Computed values

When β-NaFeO2-type CdGeN2 is calculated with r²SCAN, the mean atomic volume is 13.1 A^3/atom. We ran r2SCAN+rVV10 on trigonal Ge3Te2Se (space group #164) and found that its mean atomic volume is 24.6 A^3/atom. We ran r²SCAN on LaTh3Co8 (space group P-4m2) and found that its mean atomic volume is 18.7 A^3/atom. We ran r2SCAN+U on monoclinic Fe4SrO7 (space group #15) and found that its mean atomic volume is 14.9 A^3/atom. When trigonal TiGaSbO6 (space group #162) is calculated with r2SCAN+rVV10, the mean atomic volume is 10.3 A^3/atom. When Ag6Au2Te3S (space group C2) is calculated with r2SCAN+rVV10, the mean atomic volume is 22.1 A^3/atom. When ZnTaN2 (space group R-3m) is calculated with r²SCAN, the mean atomic volume is 12.5 A^3/atom. We ran r2SCAN+rVV10 on tetragonal MgSrAsF (space group #129) and found that its mean atomic volume is 20.5 A^3/atom. When rhombohedral NbAuN2 (space group #166) is calculated with r²SCAN, the mean atomic volume is 13.4 A^3/atom. We ran r²SCAN on Pd5Ag2Si3 (space group Pnma) and found that its mean atomic volume is 15.1 A^3/atom. We ran r2SCAN+rVV10 on triclinic NbAsS5 (space group #2) and found that its mean atomic volume is 23.5 A^3/atom. We ran r2SCAN+rVV10 on NbSbSe4 (space group C2/c) and found that its mean atomic volume is 25.7 A^3/atom. When trigonal Zr2LiS3 (space group #144) is calculated with r²SCAN, the mean atomic volume is 17.4 A^3/atom. When monoclinic HfSi2N4 (space group #9) is calculated with r²SCAN, the mean atomic volume is 12.2 A^3/atom. When monoclinic CoZnAg2S3 (space group #6) is calculated with r2SCAN+rVV10, the mean atomic volume is 17.8 A^3/atom. We ran r²SCAN on orthorhombic ordered Cs0.25Rb0.75Au (space group #25) and found that its mean atomic volume is 37.1 A^3/atom. We ran r2SCAN+rVV10 on monoclinic Ge3Se7 (space group #9) and found that its mean atomic volume is 27.3 A^3/atom. We ran r²SCAN on monoclinic Bi (space group #11) and found that its mean atomic volume is 36.1 A^3/atom. Measurements on Bi (R-3m) find a volume of 35.39 Å³/atom (diffraction). We ran r²SCAN on orthorhombic WIn3O6 (space group #38) and found that its mean atomic volume is 16.1 A^3/atom. We ran r2SCAN+rVV10 on trigonal InZnPTe (space group #156) and found that its mean atomic volume is 26.8 A^3/atom. We ran r²SCAN on Mn3FeIr2 (space group Amm2) and found that its mean atomic volume is 13.6 A^3/atom. When LuCoB2O6 (space group P-1) is calculated with r2SCAN+U, the mean atomic volume is 8.7 A^3/atom. When Ca5Bi6NiO12Cl6 (space group Pm) is calculated with r2SCAN+rVV10, the mean atomic volume is 18.1 A^3/atom. We ran r2SCAN+U+rVV10 on monoclinic SnCo2F6 (space group #15) and found that its mean atomic volume is 12.6 A^3/atom. When hexagonal CuVSi2 (space group #194) is calculated with r²SCAN, the mean atomic volume is 12.7 A^3/atom. When orthorhombic Sr5GeP2 (space group #62) is calculated with HSE06, the mean atomic volume is 32.9 A^3/atom. We ran r²SCAN on tetragonal Ga3Ni6CoLi2 (space group #139) and found that its mean atomic volume is 11.3 A^3/atom. We ran r²SCAN on triclinic HfAuNaO3 (space group #2) and found that its mean atomic volume is 14.7 A^3/atom. When monoclinic NbPdAgO4 (space group #5) is calculated with r²SCAN, the mean atomic volume is 13.0 A^3/atom. When tetragonal SnRu4FeMnSb (space group #123) is calculated with r²SCAN, the mean atomic volume is 14.8 A^3/atom. We ran r2SCAN+U+rVV10 on Bi2CuCoO6 (space group Cm) and found that its mean atomic volume is 13.6 A^3/atom. We ran vdW-DF-cx on triclinic Tl4Sb4TeS7 (space group #1) and found that its mean atomic volume is 27.6 A^3/atom.